Calculated properties

A sheet of NbSe2 was studied in DFT (LDA), where its lowest zone-center optical phonon frequency (negative if imaginary) equals 131.7 cm-1.
Within DFT-PBEsol, ordered AgInSe$_{0.5}$Te$_{1.5}$ (space group C2, monoclinic) (remark: doubtful: the gap is so narrow that the bands may be crossed or inverted) is found to have a calculated E$_{gap}$ of 0.02 eV.
SnAgCo$_2$ (space group Fm-3m, cubic) was studied in PET-OMat-S (machine-learned potential) (remark: not the ground state), where its G$_H$ equals 46.64 GPa, its E$_{Hill}$ equals 125.9 GPa, its elastic stiffness constant C$_{11}$ equals 161.8 GPa, its elastic stiffness constant C$_{12}$ equals 128.8 GPa, its elastic stiffness constant C$_{44}$ equals 90.44 GPa and its isotropic Poisson ratio (VRH) equals 0.350.
AgCl (space group Pm-3m, cubic) was studied in GFN1-xTB (tight binding), where its V/N equals 19.0 Å³ per atom. When AgCl (Fm-3m) is measured, the volume is 21.33 Å³/atom (diffraction).
Within PBE+D3(BJ), ZnPbGeS$_4$ (space group R3m, rhombohedral) is found to have a ΔH$_f$ of -0.36 eV per atom.
Within DFT-PBEsol, ordered In$_{0.5}$Al$_{0.5}$N (space group P4/mmm, tetragonal) is found to have a V/N of 10.7 Å³ per atom.
Pd3Cd3Sb2 (space group Pm) (+2% biaxial strain in the (010) plane) was studied in DFT-PBEsol, where its maximum first-shell Sb–neighbour separation r$_{max}$ equals 3.302 angstrom and its lattice strain Δd/d$_0$ of the (010) planes equals -2.627 %.
NiFeSi$_2$ (space group P2$_1$, monoclinic) (biaxial ε$_∥$ = -3%, (001) plane) was studied in MACE-MPA-0 (machine-learned potential), where its strain energy equals 28.15 meV per atom and its mean biaxial stress (tension positive) equals -14.93 GPa.